Computed values

crystal, symmetry, system, method, remark, result, lab value
Ni2GeSi, P2_1/m, keeping the Pt2GeSi lattice, DFT (PBEsol), -, calculated VBM–CBM gap 0.00 eV, -
La2NiTiO6, Fm-3m, -, DFT (PBE), not the ground state, largest local spin magnetic moment μ_spin 1.518 μ_B, "La2NiTiO6 (P21/c): ordered moment = 2.05 μB (for Ni, 1.5 K, neutron powder diffraction)"
Li2CdSiS4, I-4, -, DFT (PBE), -, a 5.650 angstrom; c lattice constant 10.65 angstrom; density ρ 2.759 g/cm3; average nearest-neighbour interatomic distance 2.280 angstrom; min. S–1NN distance 2.150 angstrom; longest S bond length in the first coordination shell 2.552 angstrom, "Li2CdSiS4 (orthorhombic, Pmn21): density = 2.88 g/cm³ (X-ray density)"
B20 CoSi, P213, -, AM05, -, lowest zone-center optical phonon frequency (negative if imaginary) 215.0 cm-1, -
BeGeS3, R3m, (0001) plane strained biaxially by -1.6%, PBE+D3(BJ), -, strain energy 7.815 meV per atom; avg. in-plane stress (+ = tension) -4.225 GPa, -
CSi2, P3m1, -, DFT (PBEsol), -, DOS near E_F (about ±0.4 eV) 0.152 states/eV per atom, -
InGaP2, P3m1, -, GFN1-xTB (tight binding), -, volume per atom 24.1 A^3/atom, -
Ge3Si3N8, Cc, "(001)-plane biaxial strain: +3%, cell clamped out of plane", HSE06@PBE, -, "calculated direct gap E_g,dir 3.994 eV", -
palladium selenite (PdSeO3), -, "2D slab, in-plane strain: +1.5%, biaxial", DFT (r2SCAN), -, electron affinity χ 4.10 eV, -
gamma′-Fe4C, -, ferromagnetic, DFT (PBE), -, volume per atom 10.7 A^3/atom, -
MgZn2S3, Cc, -, DFT-LDA, -, volume per atom 19.7 A^3/atom, -
LiAgF2, Pmn2_1, -, PBE+D3(BJ), -, average high-frequency dielectric constant 2.979; static refractive index n(0) averaged over directions 1.726, -